Simulation summary

Within r²SCAN, Ag3As6C6Co in P-31m is found to have a frequency of the lowest Γ-point optical mode (negative values denote imaginary frequencies) of -53.46 1/cm, an ε∞ (isotropic average) of 7.430 and a n_avg (long-wavelength limit, mean over directions) of 2.726.

ordered PbBe2S1.5Se1.5 in P3m1 was studied in PET-MAD-S 1.6 (machine-learned potential), where its formation enthalpy equals -0.7 eV/atom.

Within HSE06, Ni6WZn in P4/mmm (biaxially strained by +2% in the (001) plane) is found to have a density of electronic states g(E) within roughly 0.2 eV on either side of the Fermi level of 0.208 states/eV per atom, an E_strain of 8.010 meV per atom and a mean in-plane stress σ∥ (positive = tensile) of 5.398 GPa.

CCaCsFO3 in P-6m2 (lattice fixed to that of CsSrCO3F) was studied in HSE06, where its calculated Eg (direct) equals 5.859 eV.

Within MACE-MPA-0+D3(BJ) (machine-learned potential), Ca5O6Sr in C2/m is found to have a cell volume per atom of 14 A^3/atom.

Within r²SCAN, CuRh5 in P4/mmm is found to have a frequency of the lowest Γ-point optical mode (negative values denote imaginary frequencies) of 90.80 1/cm.

Within PBEsol, AlB3P4 in Cm (biaxially strained by -0.8% in the (010) plane) is found to have an E_strain of 1.921 meV per atom and a mean in-plane stress σ∥ (positive = tensile) of -2.829 GPa.

Within PET-OMat-S (machine-learned potential), HfN4Nb2Ta in P3m1 is found to have a frequency of the lowest Γ-point optical mode (negative values denote imaginary frequencies) of 93.79 1/cm.

Within HSE06, BaBiO6PbTa in Cm (remark: doubtful: this method may have relaxed the cell to another structure than the given one; without LO-TO splitting) is found to have a highest Γ-point phonon frequency of 796 1/cm.

zinc-blende AlAs in F-43m was studied in PET-OMat-S (machine-learned potential), where its κl,avg (300 K) equals 72.50 W/mK and its mean phonon thermal conductivity κph at room temperature, excluding phonon-isotope scattering equals 72.50 W/mK. In experiments on it, the thermal conductivity is 98 W/(m K) (300 K).

PdSiTe in F-43m was studied in r²SCAN, where its density of electronic states g(E) within roughly 0.2 eV on either side of the Fermi level equals 0.177 states/eV per atom, its average vF equals 4.628 10⁵ m/s, its directionally averaged bare plasma frequency equals 1.864 eV and its orientationally averaged ρλ figure of merit equals 72.59 10⁻¹⁶ Ω m².

MgSrZn5 in I-4m2 was studied in PET-MAD-S 1.6 (machine-learned potential), where its Voigt–Reuss–Hill shear modulus equals 28.12 GPa, its isotropic Young's modulus in the Voigt–Reuss–Hill (VRH) scheme equals 71.93 GPa, its c11 equals 112.0 GPa, its c12 equals 33.12 GPa, its c13 equals 22.10 GPa and its c33 equals 109.9 GPa.

ordered Sn0.125Si0.875 in I-42m (lattice fixed to that of GeSi7) was studied in PBEsol, where its calculated band-gap energy equals 0.2 eV.

Sr5SSe4 in I4/mmm (at 2 GPa) was studied in r²SCAN, where its frequency of the lowest Γ-point optical mode (negative values denote imaginary frequencies) equals 43.79 1/cm, its ε∞ (isotropic average) equals 4.688, its n_avg (long-wavelength limit, mean over directions) equals 2.165 and its Δn (ne − no) equals -0.002.

Within WC, CGeSi in Imm2 (-3% [100] uniaxial strain) is found to have a cell volume per atom of 14 A^3/atom.

LaPd3Si in P4mm was studied in MACE-MPA-0 (machine-learned potential), where its frequency of the lowest Γ-point optical mode (negative values denote imaginary frequencies) equals 73.80 1/cm.